Computed values

Within DFT (LDA), orthorhombic Hf2TaMoGe2 (space group Pmc2_1, #26) is found to have a density of states within about 0.4 eV of the Fermi energy of 0.305 states/eV per atom.
Titanium-site zirconium in calcite-type titanium borate (1-in-8 replacement) was studied in DFT-PBEsol, where its density of states within about 0.4 eV of the Fermi energy equals 0.501 states/eV per atom, its degree of spin polarisation around EF equals 95.23 %, its net spin magnetization integrated over the cell equals 8 Bohr magnetons and its largest on-site spin moment equals 0.890 Bohr magnetons.
Phosphorus-site sulfur (site 1 of 2) in trigonal In2NP (space group P3m1, #156) (1-in-8 replacement) was studied in DFT-HSE06 (remark: doubtful: it includes the strain energy of another functional's geometry), where its ΔE_sub equals -0.95 eV.
A neutral aluminum antisite on the copper site (site 2 of 2) in tetragonal Ti2RhPtCu2Al2 (space group P-4m2, #115) (supercell size: 32 atoms, reference: pure elements) was studied in rev-vdW-DF2 (remark: doubtful: it includes the strain energy of another functional's geometry), where its ΔEf equals -0.10 eV.
Within DD-RSH-CAM, tantalum-site hafnium in trigonal barium magnesium tantalate (space group P-3m1, #164) (1-in-6 replacement) is found to have a net spin magnetization integrated over the cell of 1 Bohr magnetons.
Within DFT-r2SCAN, a (110) slab of tetragonal Pt2NiAg (space group P4/mmm, #123) (film 5.8 angstroms in thickness) is found to have a net magnetic moment μ of 0.41 Bohr magnetons per atom.
Within DFT (LDA), a (10-10) slab of hexagonal Y3AuAl3Si2 (space group P-62m, #189) (film 17.9 angstroms in thickness) is found to have a density of states within about 0.2 eV of the Fermi energy of 0.451 states/eV per atom.
Within HSE06+D3(BJ), copper-site aluminum in orthorhombic copper germanate (1-in-8 replacement) (remark: not the ground state; doubtful: the moment doesn't fit the electron count, so bands are partly filled on this k-mesh) is found to have a computed largest gap near EF of 2.888 eV, a computed gap between the highest occupied and lowest unoccupied levels of 0.000 eV, a net spin magnetization integrated over the cell of 6.25 Bohr magnetons and a largest on-site spin moment of 0.779 Bohr magnetons. When undoped CuGeO3 (Pmma) is measured, the optical gap is 3.5 eV (roughly, at an unstated temperature, from the absorption edge).
Within optB86b-vdW, Rh4Ni3PtGe4 (space group P-43m) is found to have a density of states within about 0.4 eV of the Fermi energy of 0.479 states/eV per atom and a ΔE_mix vs. F-43m RhPtGe and F-43m RhNiGe of 9.888 meV/atom.
Within HISS, a (100) surface slab of NbMo2Al8 (around 14 Å in thickness, indices relative to the ordered structure's axes, outermost Al exchanged for Cu) is found to have a density of states within about 0.2 eV of the Fermi energy of 0.241 states/eV per atom.
monoclinic Hg4TeSO8 (space group P2, #3) was studied in MACE-MPA-0+D3(BJ) (machine-learned potential), where its formation enthalpy equals -0.92 eV per atom.
tetragonal Ta2Ge (space group I4/mcm, #140) was studied in optB86b-vdW, where its density of states within about 0.4 eV of the Fermi energy equals 0.612 states/eV per atom.
Within PET-MAD-S 1.6 (machine-learned potential), mercury-site indium (2-fold site) in triclinic Hg2OCl (space group P-1, #2) (1-in-16 replacement) is found to have a ΔE_sub of -1.99 eV.
A (100) slab of orthorhombic SrCo2Ga5 (space group Immm, #71) (film 9.9 angstroms in thickness) was studied in DFT-r2SCAN, where its nearest-neighbor distance averaged over all atoms equals 2.454 angstrom, its distance between the top and bottom atomic planes of the slab equals 8.126 angstrom and its min. internuclear distance equals 2.262 angstrom.
Within DFT-r2SCAN, Au substituting for Zn (site 2 of 5) in Ca2NiZn7 (space group C222) (1 in 21) (remark: doubtful) is found to have a ΔE_sub of -0.51 eV.
Within DFT-PBEsol, Zn substituting for Li in LiCdPSe4 (space group I-4) (1 in 5) is found to have a ΔE_sub of 1.95 eV.
Within PET-OMat-S (machine-learned potential), rhombohedral SnGe3S6SeTe (space group R3m, #160) is found to have a formation enthalpy of -0.17 eV per atom.
trigonal Zr2Ni12Si7 (space group P-3, #147) was studied in rVV10, where its density of states within about 0.4 eV of the Fermi energy equals 0.538 states/eV per atom.
Within PBEsol+SOC, Fe substituting for Si in ilmenite-type ZnSiO3 (space group R-3) (1 in 8) is found to have a net spin magnetization integrated over the cell of 2 Bohr magnetons, a largest on-site spin moment of 1.704 Bohr magnetons and a maximum magnitude of the site-projected orbital moment of 0.005 Bohr magnetons.
A (100) slab of tetragonal Cu4As (space group I4/m, #87) (film 8.7 angstroms in thickness) was studied in DFT-r2SCAN, where its density of states within about 0.2 eV of the Fermi energy equals 0.345 states/eV per atom.
orthorhombic Zn2ZrGe2 (space group Cmcm, #63) was studied in DFT-PBEsol, where its Debye temperature from elastic wave velocities equals 352.6 K.
triclinic Ga6Al2P2SiSb5 (space group P1, #1) (closely spaced impurity pair) was studied in DFT-r2SCAN, where its closest separation of the Si atom pair equals 4.043 angstrom.
Within r2SCAN+D3(BJ), Te substituting for S (site 4 of 6) in ZrSn4S6Se4 (space group P3m1) (1 in 18) is found to have a ΔE_sub of 0.83 eV.
Within DFT-PBEsol, a neutral gold monovacancy in rhombohedral Au2GeSb (space group R-3m, #166) (supercell size: 28 atoms, reference: pure elements) is found to have a ΔEf of 0.36 eV.